DFT results

formula	symmetry	system	functional	remark	result	experimental value
cubic NaCuS	F$\bar{4}$3m	-	PBEsol+D3(BJ)	without LO-TO splitting	highest zone-center phonon 328 cm-1	-
tetragonal V$_2$MoRh	P4/mmm	-	HSE12s	-	computed band gap 0.00 eV	-
trigonal ZnTiTeO$_6$	P312	-	SevenNet-0 (machine-learned potential)	-	bulk modulus 114 GPa	-
rhombohedral Zr$_3$Mg$_2$	R$\bar{3}$m	on the lattice of Ti3Mg2	r2SCAN	-	density of states within about 0.2 eV of the Fermi level 1.057 states/eV per atom	-
orthorhombic Ag$_2$CdSiS$_4$	Pmn2$_1$	-	r2SCAN	-	volume 22.2 Å³/atom	-
Cs2ThBr3Cl2I	Fmm2	-	optB88-vdW	doubtful: it includes the strain energy of another functional's geometry	energy of mixing from Cs2ThBr5I and Cs2ThCl5I in the I4mm structure -0.343 meV/atom	-
NaInZrF6	P312	on the lattice of NaInTiF6	r2SCAN	without LO-TO splitting	highest zone-center phonon 575 cm-1	-
hexagonal molybdenum mononitride	P6$_3$/mmc	-	LDA	-	volume 9.6 Å³/atom	MoN (P63mc): volume = 10.01 Å³/atom (diffraction)
CaAl3	Fm-3m	-	PBEsol	-	lowest optical phonon at the zone centre (negative if imaginary) 184.2 cm⁻¹	-
triclinic Zn$_2$GeSiSbP$_3$	P1	-	r2SCAN	-	density 4.350 g/cm³; mean distance to the nearest neighbour 2.336 Å; lattice constant a 5.563 Å; lattice constant b 5.603 Å; lattice constant c 6.705 Å; mean distance from the Ge site to its 4 nearest neighbours 2.415 Å	-
K4SeTe	R-3m	-	PET-OMat-S (machine-learned potential)	without LO-TO splitting	highest zone-center phonon 122 cm-1	-
Ta2MoNi	P4/mmm	-	HSE06	-	elastic Debye temperature 302.1 K	-
beta-mercury sulfide	-	-	PBEsol	-	highest zone-centre vibration of the computed cell 270.9 cm⁻¹	-
FeTe	Fm-3m	-	r2SCAN	not the ground state	largest spin moment on one atom 3.465 μB	FeTe (P4/nmm): ordered moment = 2 μB (for Fe)
hexagonal molybdenum phosphide	-	-	r2SCAN+D3(BJ)-ATM	-	resistivity times mean free path, ρλ (in the basal plane) 12.79 10⁻¹⁶ Ω m²; resistivity times mean free path, ρλ (along c) 9.082 10⁻¹⁶ Ω m²	-
trigonal SnZnTe$_2$	P3m1	-	r2SCAN	doubtful: it includes the strain energy of another functional's geometry	formation energy -0.30 eV/atom	-